DFT results

Task: estimate the HSE06 hybrid DFT result for Cs3CuO in P63/mmc.
Answer: computed band-gap energy 2.43 eV

Q: What does DFT-LDA give for wurtzite AlSb (biaxial ε∥ = -0.75%, (10-10) plane)?
A: The lowest optical phonon frequency at Γ (imaginary shown as negative) is 46.23 cm⁻¹.

Q: What does r2SCAN+D3(BJ) give for YSc2InN4 in I4/mmm?
A: The C33 is 354.1 GPa, the C44 is 136.9 GPa, the Poisson's ratio (Hill) is 0.228, the longitudinal wave velocity of the polycrystalline aggregate is 7.960 km s⁻¹, the isotropic aggregate VS is 4.724 km s⁻¹ and the Debye temperature from elastic constants is 671.9 K.

Task: estimate the DFT (PBEsol) result for alpha-quartz SiO2 in P3221 ([1-100] axis strained uniaxially by -1.5%).
Answer: εs 4.7
Experimentally, unstrained SiO2 (quartz, P3121) has a static permittivity of 4.34.

Q: What does DFT (PBE) give for GeBi2S2Te2 in Imm2 (under an applied pressure of 3 GPa)?
A: The computed band-gap energy is 0.00 eV.

Task: estimate the r2SCAN meta-GGA result for Ti3VSi8 in Amm2.
Answer: N(E) within ~0.4 eV of EF 0.334 states/eV per atom

Task: estimate the PET-OMat-S (machine-learned potential) result for YInZr2N4 in Cmmm.
Answer: volume per atom 12.9 Å3/atom

Q: What does PBE+U give for NaSrNi2F7 in Imma?
A: The highest spin magnetic moment among all atomic sites is 1.840 μ_B.

Q: What does vdW-DF give for Ir4Cd in R-3m (biaxial ε∥ = -0.75%, (0001) plane)?
A: The N(E) within ~0.2 eV of EF is 0.982 states/eV per atom, the strain energy Es is 2.529 meV atom⁻¹ and the direction-averaged in-plane stress σip (positive for tension) is -3.897 GPa.

Task: estimate the DFT (PBE) result for NiHI in P63/mmc ([0001] axis strained uniaxially by +1.5%).
Answer: a 4.395 angstrom, c 6.554 angstrom, density ρ 5.653 g/cc, mean nearest-neighbor separation 1.938 angstrom, minimum distance from H to its nearest neighbors 1.639 angstrom and longest H bond length in the first coordination shell 1.639 angstrom

Task: estimate the r2SCAN meta-GGA result for GeHfO4 in P63mc.
Answer: volume per atom 25.2 Å3/atom
Experiment gives GeHfO4 (I41/a) a volume of 10.34 Å³/atom (diffraction).

Task: estimate the DFT (PBE) result for TaNbS5 in I4mm.
Answer: ΔEf -0.52 eV atom⁻¹